Calculated properties

CHGNet 0.3.0+D3(BJ) (machine-learned potential) gives monoclinic C24H16 in P21 (P = 4 GPa) (remark: doubtful: it relaxed to a cell whose proportions differ from the given one's by over 8%; without LO-TO splitting) a top zone-centre optical mode of 3270 cm^-1.

PBEsol gives TiFeIrZn in F-43m (spins parallel) a DOS within ~0.4 eV of E_F of 0.891 states/eV per atom, a spin polarisation of the electronic states near the Fermi level of -56.90 % and a maximum local spin moment of 0.945 μ_B.

PET-OMat-S (machine-learned potential) gives tetragonal ScPt5Sb in P4/mmm (P = 4.5 GPa) a volume of 17 Å3/atom.

r2SCAN predicts that tetragonal Ta4ZrC4 in I4/m has a computed band gap E_g of 0.0 eV.

PBEsol+DMFT predicts that trigonal AgAuNiSn in P3m1 (P = 10 GPa) has a largest screened d-shell local moment in the paramagnetic phase of 0.041 μ_B, a maximum instantaneous local moment of a d shell of 0.943 μ_B and a mass enhancement factor of 1.217.

PBEsol predicts that Co2Cu2In2BiSb in P1 has a DOS within ~0.4 eV of E_F of 0.605 states/eV per atom.

PBEsol predicts that CoAgInBi in Pmn21 (-0.75% uniaxial strain along [100]) has a volume of 20 Å3/atom.

PBEsol predicts that orthorhombic SbGa2NAs2 in Imm2 has a volume of 21 Å3/atom.

EAM (force field) gives Cu7Ag in P-6m2 (+1.5% biaxial strain in the (10-10) plane) a volume of 13 Å3/atom.

PBEsol predicts that cubic Co7Cu in Fm-3m has a DOS within ~0.2 eV of E_F of 1.151 states/eV per atom, a spin polarisation of the electronic states near the Fermi level of -74.00 % and a maximum local spin moment of 1.566 μ_B.

HSE12s gives tetragonal ZrTiPd2Cu2Al2 in P-4m2 a computed band gap E_g of 0.0 eV.

PBEsol gives tetragonal BaF2 in P4/nmm (-0.5% uniaxial strain parallel to [110]) a volume of 18 Å3/atom. Experimentally, unstrained BaF2 (Fm-3m) has a volume of 19.86 Å³/atom (diffraction).

PBEsol+D3(BJ) gives orthorhombic BaAu2P4 in Fddd (P = 4 GPa) a computed E_g (direct) of 0.585 eV.

r2SCAN predicts that orthorhombic Cu2GeS3 in Imm2 (biaxial ε_∥ = +4.5%, (100) plane) has a DOS within ~0.2 eV of E_F of 0.043 states/eV per atom and an average of the two in-plane principal stresses (tension taken as positive) of 5.999 GPa.

PBEsol predicts that tetragonal Ir5CuAl4 in P4/mmm (biaxial ε_∥ = -1.5%, (001) plane) has a DOS within ~0.2 eV of E_F of 0.294 states/eV per atom, an E(ε) − E(0) of 7.879 meV per atom and an average of the two in-plane principal stresses (tension taken as positive) of -6.231 GPa.

HSE06 predicts that monoclinic PdGeS2Se in C2/m (biaxial ε_∥ = +0.75%, (010) plane) has a computed band gap E_g of 2.1 eV.

rVV10 gives C6H21GaN3P in Cc (remark: doubtful) a harmonic mean of the directional hole effective masses of 5.276 m_0.

HSE06+D3 gives triclinic C7H16F3NO3S in P-1 a computed E_g (direct) of 7.960 eV.

MACE-MPA-0 (machine-learned potential) gives orthorhombic Ga2InB2As5 in Imm2 a bulk modulus B of 61 GPa.

HSE06 gives monoclinic PbSn4CdSe6 in P2/m a computed band gap E_g of 0.0 eV.

r2SCAN+D3(BJ) predicts that C16H11ClO in P1 (+0.75% uniaxial strain along [010]) has a lattice parameter a of 3.820 Å, a lattice constant b of 6.479 Å, a lattice parameter c of 12.05 Å, a theoretical density of 1.469 g/cm3, a nearest-neighbor distance averaged over all atoms of 1.168 Å and a shortest bond length from O to its first coordination sphere of 1.226 Å. When C16H11ClO (P1) is measured, a = 3.865, b = 6.523, c = 12.17 Å (single crystal, 100 K, single-crystal X-ray diffraction, on the paper's own axes).

HSE06 predicts that monoclinic In3Al2PSb4 in C2 has an electron effective mass of 0.07 m_0.

rVV10 predicts that MnNiGe in P63/mmc (spins up-down-up-down) has a net magnetization of 0.0 μB per atom.

LDA gives Sr3Hf2Se7 in I4/mmm (on the lattice of Ba3Hf2Se7) a computed E_g (direct) of 0.680 eV.

Stillinger-Weber (force field) predicts that monoclinic Zn5S2SeTe2 in Cm has a volume of 24 Å3/atom.

r2SCAN+D3(BJ) predicts that trigonal TaWSn2S8 in P3m1 (keeping the TaWV2S8 lattice) has a bulk modulus B of 82 GPa.

PBEsol predicts that tetragonal K2PbBr6 in I4/m has a volume of 33 Å3/atom.

LDA predicts that tetragonal Cd5OS4 in I-4m2 has a volume of 22 Å3/atom.

vdW-DF2 gives triclinic C7H8N2O2 in P-1 a harmonic mean of the directional hole effective masses of 3.377 m_0.

MACE-MPA-0 (machine-learned potential) gives monoclinic AgFeBr2I2 in C2 (remark: doubtful: it relaxed to a cell whose proportions differ from the given one's by over 8%) a VRH shear modulus G of 3.81 GPa, an aggregate Young's modulus Y (VRH) of 9.44 GPa, a Γ-point frequency of the computational cell's topmost phonon branch of 253.6 cm^-1, a VRH Poisson's ratio of 0.238, a v_L (polycrystal) of 1.651 km/s and a transverse sound velocity v_t of the polycrystalline aggregate of 0.969 km/s.

N12 predicts that monoclinic MnFe6 in C2/m (+1% uniaxial strain parallel to [010]) (remark: not the ground state) has a DOS within ~0.2 eV of E_F of 1.664 states/eV per atom, a spin polarisation of the electronic states near the Fermi level of -5.31 % and a maximum local spin moment of 0.766 μ_B.

PBEsol gives orthorhombic Y3Rh2ZnAu2 in Ama2 ([100]–[001] shear strain: +3%) a DOS within ~0.4 eV of E_F of 0.604 states/eV per atom, an E(ε) − E(0) of 2.580 meV per atom and a τ of 1.385 GPa.